DFT results

Compound	Space group	Case	Method	Remark	Calculated band gap [eV]	lab value
TaNbGe	Fmmm, No. 69	uniaxially strained by -2% along [001]	WC	-	0.00	-
Pb2Zn2SSe3	R3m, No. 160	using the Hg2Zn2SSe3 cell parameters	HISS+SOC	-	0.71	-
Hg2TeSe	P-4m2, No. 115	-	PBEsol	-	0.00	-
BaCuYSe3	P21/m	-	HSE06	-	1.46	-
Ta2TiSi3C6	P3m1, No. 156	-	HISS	-	0.00	-
Hf2ZrGa3Al6	Fmmm, No. 69	biaxially strained by +0.8% in the (001) plane	optB88-vdW	-	0.00	-
GaAlN2	R-3m, No. 166	4 GPa	PBEsol	-	2.40	-
thortveitite (Sc2Si2O7)	C2/m	-	HSE06	-	6.41	-
ilmenite-type ZnGeO3	R-3	-	PBEsol+D3(BJ)	-	2.33	-
Mg3Cd5S5Te3	P3m1, No. 156	using the Mg3Zn5S5Te3 cell parameters	PBEsol	-	0.00	-
Ba2HgO2Cl2	C2/m, No. 12	-	HSE06	-	5.08	-
Ba2Y2AgAuSe2Te4	Amm2	-	DD-r2SCANH	-	1.55	-
BaCaBiBr	R-3m, No. 166	-	HSE06	-	2.46	-
Mn2CoGa	F-43m, No. 216	biaxially strained by +2.4% in the (001) plane	PBEsol	doubtful	0.00	unstrained Mn2CoGa (F-43m): band gap = 0 eV (metallic, no gap)
ScAg2Zn3	P6/mmm, No. 191	using the ScPd2Zn3 cell parameters	HSEsol	-	0.00	-
yttrium(III) selenide	C2/c, No. 15	using the Sc2Se3 cell parameters	PBEsol	-	0.21	-
Sr2SBr2	R-3m, No. 166	-	HSE06+D3	-	4.69	-
NaHgSbS4	I-4, No. 82	-	DD-RSH-CAM	-	3.44	-
Na2MnSnS4	I-4, No. 82	using the Na2MnSnSe4 cell parameters	LDA	-	0.87	unstrained NaSn0.5Mn0.5S2 (alloy, trigonal, R-3m): band gap = 0.7 eV
Sn2BiNbO6	R3, No. 146	-	rVV10	-	1.98	-
AlBAs2	R3m	-1% biaxial strain in the (0001) plane	PBEsol0	-	1.45	-
ZnSiPSb	Cc	+1.5% biaxial strain in the (001) plane, other dimensions held	PBEsol+D3(BJ)	-	0.75	-
LiAgO	F-43m, No. 216	-	rSCAN	-	0.00	-
TaAu6Al	P4/mmm	on the lattice of TaPt6Al	HSE06	-	0.00	-